Computed values

When C substituting for N (site 1 of 4) in InAl2N2As (Cm) (1 in 12) is calculated with hybrid DFT (HSE06), the near-Fermi-level density of states (DOS, window half-width ≈ 0.4 eV) is 0.045 states/eV per atom.
We ran hybrid DFT (HSE06) on the (110) surface of Sr3In4Ge2 (C2/m) (4.3 Å film) and found that its calculated VBM–CBM gap is 0.00 eV.
When a P substitutional on S (PS) (site 1 of 2) in ordered ScSe0.25S0.75 (No. 65) (sublattice concentration 1/12) is calculated with DFT (LDA), the near-Fermi-level density of states (DOS, window half-width ≈ 0.4 eV) is 0.494 states/eV per atom.
When a (311)-oriented L12 CrPt3 surface (No. 221) (7.0 Å slab) is calculated with DFT (PBEsol), the near-Fermi-level density of states (DOS, window half-width ≈ 0.2 eV) is 1.246 states/eV per atom and the spin polarisation in the vicinity of the Fermi level is 43.53 %.
We ran DD-r2SCANH on a Pb substitutional on Nb (PbNb) in Ba2LaNbO6 (No. 12) (sublattice concentration 1/4) and found that its calculated largest eigenvalue gap in the neighborhood of the Fermi level is 3.715 eV, its calculated energy gap between occupied and unoccupied states is 0.000 eV, its total spin moment ms of the cell is 1 μB and its largest single-site spin moment (m_max) is 0.186 μB.
Experimentally, Fe3Al (Fm-3m) has a saturation moment per atom of 1.3 μB. When L12 triiron aluminide (No. 221) is calculated with mBEEF, the magnetic moment is 1.80 Bohr magnetons per atom.
When a neutral vacant Bi site (VBi) in Cs2LiBi (No. 63) (32 atoms per supercell) is calculated with DFT (r2SCAN), the average outward relaxation of the first-neighbor shell around the defect is 0.066 Å and the largest host-atom relaxation distance is 0.156 Å.
When a slab model of the (110) surface of PdNiCu4 (approximately 9 Å thick, with Au on the outermost Cu sites) is calculated with DFT (r2SCAN), the near-Fermi-level density of states (DOS, window half-width ≈ 0.2 eV) is 0.472 states/eV per atom.
When BaSrIn2P2 (Imma) is calculated with PET-MAD-S 1.6 (machine-learned potential), the volume per atom is 31.3 A^3/atom.
When an As substitutional on Te (AsTe) (site 2 of 4) in Cd5ZnSe2Te4 (No. 156) (sublattice concentration 1/16) is calculated with r2SCAN+D3(BJ) (remark: doubtful), the total spin moment ms of the cell is 0.487 μB and the largest single-site spin moment (m_max) is 0.090 μB.
When a (100)-oriented ZrPd2Cu surface (No. 59) (9.1 Å slab) is calculated with r2SCAN+SOC, the near-Fermi-level density of states (DOS, window half-width ≈ 0.2 eV) is 0.513 states/eV per atom.
We ran SevenNet-l3i5+D3(BJ) (machine-learned potential) on Cs2MoOF5 (I4mm) and found that its volume per atom is 21.7 A^3/atom.
In the lab, Sr3Co2O4Cl2 (I4/mmm) shows a = 4.007, c = 22.282 Å (298 K). When Sr3Co2O4Cl2 (No. 139) is calculated with DFT (r2SCAN), the lattice parameter along the a axis is 3.924 Å, the lattice parameter c is 22.65 Å, the density is 4.910 g/cm³, the average nearest-neighbour interatomic distance is 2.330 Å and the shortest interatomic distance is 1.972 Å.
When a (001)-oriented low-temperature orthorhombic sodium cyanide surface (No. 59) (9.7 Å slab) is calculated with DFT (r2SCAN), the specific surface energy is 0.49 J/m2.
In experiments on GaS (3-layer polytype, R-3m), the band gap is 2.55 eV (film, room-temperature photoluminescence). We ran DFT (PBEsol) on gallium(II) sulfide (No. 166) and found that its calculated largest eigenvalue gap in the neighborhood of the Fermi level is 1.390 eV and its calculated energy gap between occupied and unoccupied states is 1.390 eV.
We ran r2SCAN+rVV10 on Cu substituting for Pd (site 1 of 4) in MoPd9Ag2 (P4/mmm) (1 in 18) and found that its near-Fermi-level density of states (DOS, window half-width ≈ 0.4 eV) is 0.880 states/eV per atom.
When a Mn substitutional on Sn (MnSn) in fluorite-type PtSn2 (sublattice concentration 1/16) is calculated with DFT (PBEsol), the near-Fermi-level density of states (DOS, window half-width ≈ 0.4 eV) is 0.348 states/eV per atom, the spin polarisation in the vicinity of the Fermi level is -0.40 %, the total spin moment ms of the cell is 4.261 μB and the largest single-site spin moment (m_max) is 3.985 μB.
We ran hybrid DFT (HSE06) on a (100)-oriented TiV3 surface (No. 129) (8.9 Å slab) (remark: doubtful: it includes the strain energy of another functional's geometry) and found that its specific surface energy is 2.23 J/m2.
When a 2D form of Ta2NiS4 (No. 164) (1L) is calculated with PBEsol+DMFT, the calculated VBM–CBM gap is 0.00 eV.
We ran DFT (LDA) on a neutral Al-on-Sc antisite defect (AlSc) in Sc2Ga2Al (No. 127) (30 atoms per supercell) and found that its near-Fermi-level density of states (DOS, window half-width ≈ 0.4 eV) is 0.495 states/eV per atom.
We ran r2SCAN-L on a neutral vacant Au site (VAu) in Pd4AuAl (No. 12) (36 atoms per supercell) and found that its near-Fermi-level density of states (DOS, window half-width ≈ 0.4 eV) is 0.580 states/eV per atom.
When BSi2P (I-42d) is calculated with DFT (LDA) (remark: doubtful: the gap is so narrow that the bands may be inverted), the me* is 0.30 mₑ.
We ran PBEsol+DMFT on Ca6VO8 (Fm-3m) and found that its largest long-lived d-shell local moment in the paramagnetic state is 0.995 μB and its largest instantaneous d-electron local moment is 1.523 μB.
When Sc2Ru3Ni (No. 166) is calculated with DFT (PBEsol), the near-Fermi-level density of states (DOS, window half-width ≈ 0.4 eV) is 0.835 states/eV per atom.
When a (100)-oriented Fe3Pt4Ni2 surface (No. 12) (7.8 Å slab) is calculated with r2SCAN+rVV10 (remark: doubtful), the spin polarisation in the vicinity of the Fermi level is -47.24 %.
When a N substitutional on O (NO) in sodium sulfite (No. 147) (sublattice concentration 1/18) is calculated with hybrid DFT (HSE06), the calculated largest eigenvalue gap in the neighborhood of the Fermi level is 3.378 eV, the calculated energy gap between occupied and unoccupied states is 2.563 eV, the total spin moment ms of the cell is 1 μB and the largest single-site spin moment (m_max) is 0.251 μB.
When Ti2RuAl3 (No. 194) is calculated with DFT (PBEsol), the lowest ω_opt(Γ) (< 0 if imaginary) is 94.74 cm-1.
When Mg4Pt2GaGe (No. 187) is calculated with DFT (PBEsol), the volume per atom is 17.5 A^3/atom.
Experiment gives LaNiO3 (R-3c) a volume of 11.25 Å³/atom (diffraction). We ran DFT (r2SCAN) on LaNiO3 (No. 15) (remark: doubtful) and found that its volume per atom is 11.3 A^3/atom.
When the (10-10) surface of D019 WIr3 (P63/mmc) (9.5 Å film) is calculated with DFT (LDA) (remark: doubtful: it includes the strain energy of another functional's geometry), the specific surface energy is 3.84 J/m2.
When a (111) film of Ni6Zn2N (about 12 Å thick (on the ordered crystal's own axes)) is calculated with hybrid DFT (HSE06), the near-Fermi-level density of states (DOS, window half-width ≈ 0.2 eV) is 0.283 states/eV per atom.
When Ba5SrZrO8 (Immm) is calculated with DFT (r2SCAN), the me* is 0.67 mₑ.